r²SCAN gives fcc Co a bulk modulus B of 214 GPa. As measured, it has a bulk modulus of 182 GPa (300 K).
PBEsol predicts that L12 Fe3Ge has a bulk modulus B of 212 GPa.
rigid-ion Morse (force field) predicts that ZnO (F-43m) has a bulk modulus B of 152 GPa. When ZnO (P63mc) is measured, the bulk modulus is 144 GPa.
PBEsol gives Al4PAsSb2 (P3m1) a bulk modulus B of 63 GPa.
SevenNet-l3i5 (machine-learned potential) gives ordered Ge0.25Si0.75O2 (Immm) a bulk modulus B of 258 GPa.
PBEsol gives MgCuZnO3 (P3m1) (on the lattice of MgCdZnO3) a bulk modulus B of 74 GPa.
PET-OMAD-S (machine-learned potential) gives Li3Ag3Sn2 (Pmm2) a bulk modulus B of 59 GPa.
PBEsol predicts that In4P2AsSb (P-42m) has a bulk modulus B of 56 GPa.
MACE-MPA-0 (machine-learned potential) predicts that CaOsS3 (Pnma) has a bulk modulus B of 74 GPa.
LDA gives diamond cubic Si a bulk modulus B of 93 GPa. In experiments on it, the bulk modulus is 97.9 GPa (diamond, isothermal).
PBEsol predicts that SiGe (P3m1) has a bulk modulus B of 82 GPa.
MACE-MPA-0 (machine-learned potential) gives PbGe (F-43m) (on the lattice of SnGe) a bulk modulus B of 84 GPa.
MACE-MPA-0 (machine-learned potential) predicts that ordered Zr0.5Hf0.5Si (Pm) has a bulk modulus B of 153 GPa.
SevenNet-l3i5 (machine-learned potential) predicts that MnCu7As4 (Amm2) has a bulk modulus B of 97 GPa.
PET-MAD-S 1.6+D3(BJ) (machine-learned potential) predicts that ordered SnSe1.25S0.75 (P3m1) has a bulk modulus B of 38 GPa.
PET-OMat-S (machine-learned potential) predicts that NaMgSb (P4/nmm) has a bulk modulus B of 27 GPa.
PET-OMat-S (machine-learned potential) gives IrPdNi2Si4 (Pm) a bulk modulus B of 168 GPa.
SevenNet-l3i5 (machine-learned potential) gives InScN2 (P3m1) a bulk modulus B of 108 GPa.
PBE predicts that NbC (Fm-3m) (on the lattice of HfC) has a bulk modulus B of 176 GPa. In the lab, unstrained NbC (Fm-3m) shows a bulk modulus of 320 GPa (298 K, isothermal).
SevenNet-0 (machine-learned potential) gives CsMo2Se6 (Fd-3m) a bulk modulus B of 35 GPa.
MACE-MPA-0 (machine-learned potential) gives TlGaPAs (Pmm2) a bulk modulus B of 58 GPa.
MACE-MPA-0 (machine-learned potential) predicts that RuCo2Ni (P4/mmm) has a bulk modulus B of 224 GPa.
r²SCAN gives PtIn2 (I4/mcm) (on the lattice of PtTl2) a bulk modulus B of 55 GPa.
rigid-ion Morse (force field) gives Ba2ZrSnO6 (P4/mmm) a bulk modulus B of 167 GPa.
MACE-MPA-0 (machine-learned potential) predicts that In3GaSb4 (P-43m) has a bulk modulus B of 43 GPa.
PET-OMat-S (machine-learned potential) predicts that LiGd2ZnIn2 (P-6m2) has a bulk modulus B of 45 GPa.
PET-OMat-S (machine-learned potential) predicts that BiAuNiSn (P3m1) has a bulk modulus B of 85 GPa.
PBEsol gives rock-salt GaN (Fm-3m) a bulk modulus B of 232 GPa. In experiments on it, the bulk modulus is 208 GPa (rock salt, high-pressure phase, bulk sample, high-pressure X-ray diffraction).
SevenNet-0 (machine-learned potential) gives Au3Ni (Pm-3m) (on the lattice of Pt3Ni) a bulk modulus B of 265 GPa.
revPBE predicts that Pd3Hg (Pm-3m) has a bulk modulus B of 132 GPa.
PET-MAD-S 1.6 (machine-learned potential) predicts that TaNbN2 (Pmm2) has a bulk modulus B of 265 GPa.
SevenNet-0 (machine-learned potential) gives NiCuAl2 (Cm) a bulk modulus B of 136 GPa.